First-principles data

At the HSE06@PBE level, monoclinic In2Au2O3S3 (space group C2) (-2% equibiaxial strain in (100)) shows a calculated bandgap of 1.06 eV.
According to rSCAN, orthorhombic RuNbO4 (space group Cmmm) (uniaxial [100] strain of +1.6%) has a net magnetization of 0.21 Bohr magnetons per atom.
Experiment gives ZnCO3 (R-3c) a volume of 9.39 Å³/atom (diffraction). According to MACE-MPA-0 (machine-learned potential), smithsonite (zinc(II) carbonate) (space group R-3c) has an atomic volume of 9.9 Å3/atom.
Experimentally, unstrained In2Ge2O7 (C2/m) has a volume of 12.73 Å³/atom (300 K, diffraction). According to DFT-PBE, cubic indium digermanate (-1% equibiaxial strain in (110)) has an atomic volume of 10.8 Å3/atom.